DFT results

Within SevenNet-0 (machine-learned potential), rhombohedral EuFNSr (R3m) (remark: without LO-TO splitting) is found to have a maximum zone-center phonon frequency (no LO-TO splitting) of 370 1/cm.

trigonal Mo2ReS8W (P3m1) was studied in r²SCAN, where its net spin moment equals 0.07 μB/atom.

beta-iron monoboride (Pnma) was studied in GGA-PBEsol, where its net spin moment equals 0.58 μB/atom. As measured, it has a net moment of 0.55 μB/atom (from magnetic isotherms, on a polycrystal).

cubic MnOsTi2 (Fm-3m) (at 1.5 GPa) was studied in GGA-PBE, where its lowest zone-center optical phonon frequency (negative if imaginary) equals 202.3 1/cm.

Within GGA-PBE, Cr2Ni3B6 (Amm2) is found to have a net spin moment of 0.00 μB/atom.

orthorhombic Ge4Si (Imma) was studied in mBJ, where its calculated minimum vertical band gap equals 0.995 eV. Experimentally, Si0.2Ge0.8 (hexagonal (lonsdaleite, 2H) random alloy, P63/mmc) has a band gap of 0.57 eV (nanostructure, 4 K, photoluminescence).

Within GGA-PBE, Pb2Si6C5Ge3 (P3m1) is found to have an average volume per atom of 16.3 Å³/atom.

trigonal Ga5N6Y (P-3m1) was studied in PET-OMAD-S (machine-learned potential), where its C44 equals 94.60 GPa, its isotropic Poisson ratio (VRH) equals 0.264, its polycrystalline longitudinal sound velocity equals 6.993 km s⁻¹, its transverse acoustic velocity v_T in polycrystalline form equals 3.960 km s⁻¹ and its Θ_D (elastic) equals 603.8 K.

monoclinic GeO6SiZr (P2) was studied in MACE-MPA-0 (machine-learned potential) (remark: without LO-TO splitting), where its maximum zone-center phonon frequency (no LO-TO splitting) equals 979 1/cm.

hexagonal cesium manganese iodide (P6_3/mmc) (+3% (0001) biaxial strain) was studied in GGA-PBE, where its net spin moment equals 0.00 μB/atom.

rhombohedral Al2As4BiGa3 (R3m) was studied in PET-OMat-S (machine-learned potential), where its average volume per atom equals 25.5 Å³/atom.

PbFe2SnO6 (P4/mmm) was studied in LDA, where its average volume per atom equals 10.4 Å³/atom.

cubic aluminum nitride (F-43m) (+0.8% (001) biaxial strain) was studied in r²SCAN, where its average volume per atom equals 10.5 Å³/atom. Experimentally, unstrained AlN (P63mc) has a volume of 10.43 Å³/atom (diffraction).

Within GGA-PBE, tetragonal As2In5Sb3 (I-4m2) (-0.75% (001) biaxial strain) is found to have an average volume per atom of 33.5 Å³/atom.

hexagonal N2TaV (P-6) (at 1.5 GPa) was studied in GGA-PBEsol, where its calculated energy band gap equals 0.00 eV.

Within r²SCAN, a freestanding sheet of CrGe2MoTe6 is found to have an ionisation energy of 5.31 eV.

trigonal Ag2InNi (P3m1) (at 4 GPa) was studied in GGA-PBE, where its D(E) averaged from about 0.2 eV below to about 0.2 eV above E_F equals 0.515 states/eV per atom and its mean Fermi velocity ⟨v_F⟩ equals 5.602 10⁵ m/s.

wurtzite CdTe (P63mc) (at 1.5 GPa) was studied in Stillinger-Weber (force field), where its average volume per atom equals 32.8 Å³/atom. In experiments on CdTe (F-43m) at ambient pressure, the volume is 34.01 Å³/atom (diffraction).

A freestanding sheet of S4SnTi was studied in HSEsol, where its calculated minimum vertical band gap equals 1.527 eV.

Within PBEsol+D3(BJ), wurtzite gallium(III) phosphide (P6_3mc) is found to have a Hill shear modulus of 51.21 GPa, an E_Hill of 128.2 GPa, a C11 of 162.4 GPa, a C12 of 56.36 GPa and a C13 of 37.64 GPa. Experiment gives GaP (F-43m) a shear modulus of 56.5 GPa and a Young's modulus of 142 GPa.

cubic CsKSe (F-43m) was studied in r2SCAN+D4, where its Hill shear modulus equals 4.59 GPa, its E_Hill equals 12.51 GPa, its C11 equals 24.90 GPa, its C12 equals 10.50 GPa and its C44 equals 3.37 GPa.

Within GGA-PBEsol, B2 RuTi (Pm-3m) is found to have a D_calc of 8.766 g/cc, an average nearest-neighbour interatomic distance of 2.636 Å, a unit cell dimension a of 3.044 Å and an average distance from the Ti site to its 8 nearest neighbors of 2.636 Å. In experiments on RuTi (Pm-3m), a = 3.07 Å (B2).

Within GGA-PBEsol, Sn (Fm-3m) is found to have an average volume per atom of 26.5 Å³/atom. Experiment gives Sn (I41/amd) a volume of 27.06 Å³/atom (298 K, diffraction).

ScNbZr2F6 (Amm2) (at 6 GPa) was studied in GGA-PBEsol, where its calculated energy band gap equals 0.00 eV.